Calculated properties

compound, space group, case, method, remark, result, measured
zincblende Si0.5Ge0.5, "F-43m, #216", +1.12% [110]/[001] shear strain, GFN1-xTB (tight binding), without LO-TO splitting, highest optical phonon frequency at Γ 335 cm^-1, "Si0.5Ge0.5 (diamond-type random alloy, Fd-3m): highest zone-centre phonon = 490 cm⁻¹ (film, 300 K, Raman scattering)"
Pb3HfZr2Se9, "P3m1, #156", P = 1 GPa, AM05, doubtful: the gap is so narrow that the bands may be crossed or inverted, calculated bandgap energy 0.03 eV, -
In3Al2P5, I-4m2, +2% biaxial strain in the (001) plane, DFT-LDA, -, calculated minimum vertical band gap 1.066 eV, "In3Al2P5 (alloy, P63mc): band gap = 2.23 eV (nanostructure, 300 K, photoluminescence)"
K5Sr2As3, I4/mmm, -, DFT-LDA, -, CBM effective mass 0.14 m_0, -
TiTaCo6, P4/mmm, "+4.5% biaxial strain in the (100) plane, other dimensions held", DFT (PBE), -, average DOS within approximately ±0.2 eV of the Fermi level 1.077 states/eV per atom; spin polarization near the Fermi level -86.67 %; maximum spin magnetic moment on a single atom 1.143 Bohr magnetons; strain energy 59.44 meV per atom; mean biaxial stress (tension positive) 16.64 GPa, -
Ga2Al2N3Sb, "Pm, #6", -, DFT-LDA, -, volume 14.1 Å³/atom, -
MgNiTi2O6, "R3, #146", "(0001) biaxial strain, ε = +1%", PBEsol+U, -, calculated bandgap energy 3.28 eV, -
SrPb, "Cmcm, #63", under uniaxial strain of +2% in the [100] direction, DFT-LDA, -, average DOS within approximately ±0.2 eV of the Fermi level 0.427 states/eV per atom; Fermi velocity averaged over the Fermi surface 4.391 10⁵ m/s, -
GaP, -, "(001) biaxial strain, ε = +0.8%", DFT (PBE), -, strain energy 0.991 meV per atom; mean biaxial stress (tension positive) 1.038 GPa, -
Co6PtNi, "P-6m2, #187", under uniaxial strain of -1.6% in the [0001] direction, DFT (PBEsol), -, total magnetic moment per atom 1.36 Bohr magnetons per atom, -
V2ZrSnH2, Pmm2, -, PW91, -, average DOS within approximately ±0.2 eV of the Fermi level 0.525 states/eV per atom, -
alpha-Ga2O3, "R-3c, #167", -, DFT (PBEsol), without LO-TO splitting, highest optical phonon frequency at Γ 672 cm^-1, "Ga2O3 (corundum, R-3c): highest zone-centre phonon = 686.7 cm⁻¹ (film, Raman scattering)"
TlLuS2, "R-3m, #166", -, DFT (PBE), -, calculated bandgap energy 1.13 eV, -
In2PAs, P-4m2, -, RPBE, -, shear modulus (VRH average) 26.84 GPa; modulus of elasticity (Hill average) 68.25 GPa; total energy with respect to the P3m1 structure -7.08 meV per atom; Poisson's ratio (Voigt–Reuss–Hill average) 0.272; empirically predicted hardness HV 4.053 GPa; aggregate compressional wave velocity VP 4.242 km/s, -
NbNiAl2, "I-4m2, #119", -, DFT (PBE), -, lowest optical-branch frequency at the BZ center (negative for an imaginary mode) 131.1 cm^-1, -
tetragonal NaNbO3, P4/mbm, -, HSE06@PBE, -, calculated bandgap energy 3.51 eV, "NaNbO3 (perovskite, Pbcm): band gap = 3.3 eV"
TiGeO4, "P-421m, #113", using the SnGeO4 cell parameters, DFT-LDA, -, CBM effective mass 1.57 m_0, -
β-quartz GeO2, -, -, HSE06@PBE, -, calculated minimum vertical band gap 4.893 eV, "GeO2 (rutile, P42/mnm): band gap = 4.68 eV (10 K, optical absorption)"
ordered Sn0.5Ge0.5O2, "P-421m, #113", -, DFT (PBEsol), -, Debye temperature (elastic) 601.3 K, -
Li8SiGeO8, Amm2, +1% uniaxial strain along [010], PBE+D3, -, reciprocal of the direction-averaged inverse hole effective mass 2.748 m_0, -
ordered Ga0.5Al0.5Sb, "R3m, #160", under uniaxial strain of -3% in the [11-20] direction, PBE0@PBE, -, calculated minimum vertical band gap 1.516 eV, -
Cd2SnSe3, "P-3m1, #164", -, DFT (PBEsol), -, lowest optical-branch frequency at the BZ center (negative for an imaginary mode) 65.90 cm^-1, -
NaNbS2, P63/mmc, -, PET-MAD-S 1.6 (machine-learned potential), -, volume 17.9 Å³/atom, volume = 17.81 Å³/atom (diffraction)
HfMn6Sn6, "P6/mmm, #191", -, LAK, -, total magnetic moment per atom 1.47 Bohr magnetons per atom, -
InB3N2As2, "Imm2, #44", -, DFT-LDA, -, calculated minimum vertical band gap 1.061 eV, -
InCr2Fe3O9, "Cmcm, #63", -, DFT (r2SCAN), -, total magnetic moment per atom 0.07 Bohr magnetons per atom, -
Ta2O5, "Cmmm, #65", "(010) biaxial strain, ε = -1%", DFT-LDA, -, maximum distance from Ta to its first-shell neighbors 2.194 angstrom; (010) out-of-plane strain 0.634 %, -
AlB4N5, "R3m, #160", -, DFT (r2SCAN), -, volume 6.8 Å³/atom, -
ordered WSe1.75Te0.25, "P3m1, #156", "(0001) biaxial strain, ε = -1.2%", GFN1-xTB (tight binding), -, volume 18.5 Å³/atom, -
Rb2MgZnF6, P4/mmm, -, DFT (PBEsol), -, lowest optical-branch frequency at the BZ center (negative for an imaginary mode) 91.41 cm^-1; average ε∞ 2.375, -
RuNiAg2, "P4/mmm, #123", -, DFT (PBEsol), -, average DOS within approximately ±0.2 eV of the Fermi level 1.503 states/eV per atom; Fermi velocity averaged over the Fermi surface 2.517 10⁵ m/s; maximum spin magnetic moment on a single atom 0.000 Bohr magnetons, -
NiAl5, P4/mmm, -, EAM (force field), -, single-crystal elastic constant C44 36.40 GPa; Poisson's ratio (Voigt–Reuss–Hill average) 0.330; aggregate compressional wave velocity VP 6.001 km/s; polycrystalline transverse sound velocity 3.022 km/s; Debye temperature (elastic) 402.3 K, -